Computed values

## B in Si(001) (strain +1%, Δμ_P = −0.08 eV)
Our DFT code (LDA) results
surface energy σ: 0.836 J m-2
clearing chemical potential: -0.725 eV
average surface stress f: 2.87 N/m
distance from a phase boundary: 0.43 eV
ΔE (segregation): -0.0474 eV

## orthorhombic BOF (Pmn2<sub>1</sub>, #31)
r2SCAN+D4 results
formation energy per atom: -2.7 eV per atom
experiment: B3O3F3 (phase not stated): formation enthalpy -2454 kJ/mol (298.15 K, solution calorimetry)

## hexagonal Ir<sub>2</sub>Ba (P6/mmm, #191)
GGA-PBE results
formation energy per atom: -0.1 eV per atom

## α-AlAgO<sub>2</sub>
HSE06 results
calculated lowest direct bandgap: 4.16 eV

## rhombohedral CaLiF<sub>3</sub> (R3c, #161)
r²SCAN results
V/N: 11 Å³/atom

## Pt2TlSb (P-6m2)
r2SCAN+rVV10 results
formation energy per atom: -0.3 eV per atom

## zircon-type ZrSiO<sub>4</sub>
GW (G0W0@r2SCAN) results
calculated energy gap: 7.3 eV
experiment: band gap 7.1 eV (estimate from synchrotron-excited luminescence spectra)

## Lu2Os2I (P-6m2)
r²SCAN results
mass per unit volume: 10.97 g cm⁻³
cohesive energy E<sub>c</sub>: 5.78 eV per atom
DOS at the Fermi level: 0.75 per eV per atom

## trigonal Au<sub>2</sub>Sb(01-11) surface (P-3m1, #164)
RPBE results
energy of hydrogen adsorption with the revised Perdew–Burke–Ernzerhof (RPBE) functional: 0.34 eV
ΔE<sub>ads</sub>(CO) at the RPBE level: -0.01 eV
ΔE_H* − ΔE_CO* from RPBE: 0.36 eV

## D022 Ni<sub>3</sub>V
r²SCAN results
average energy of a set of vacancies: 1.78 eV

## crystal of CuGaSe<sub>2</sub> with beryllium doping of 10^17.9 per cm³, thermally annealed at 400 °C following 900 °C growth at anion share 1 and copper share 1 under hydrogen at 10^−2 bar
HSE (33% exact exchange) defect energies with mass action results
log10 of the compensating charge concentration in cm⁻³: 17.59
μ − μ<sub>sat</sub>: -0.703 eV

## CuInSe<sub>2</sub> (dopant: Li, doping density: 10^17.2/cm³, growth: 600 °C at anion share 1 and Cu share 0.8)
VASP (PBEsol with hybrid band edges) results
remark: a lower limit
base-10 logarithm of the equilibrium solubility in cm⁻³: 21.50

## Ru(0001) slab with an additional 2 C and 2 O (model 691966)
r²SCAN results
energy relative to the initial configuration: -0.88 eV

## tetragonal NiErSb<sub>2</sub> (P4/nmm, #129)
r²SCAN results
mass per unit volume: 8.98 g cm⁻³
energy relative to competing phases: 74 meV atom⁻¹
DOS at the Fermi level: 0.56 per eV per atom

## orthorhombic PtLa(111) surface (Pmma, #51)
r2SCAN+rVV10 results
E<sub>vac</sub> − E<sub>F</sub>: 2.7 eV

## tetragonal InCu<sub>2</sub>Tb<sub>2</sub> (P4/mbm, #127)
r²SCAN results
remark: 4f levels left out
calculated energy gap: 0.0 eV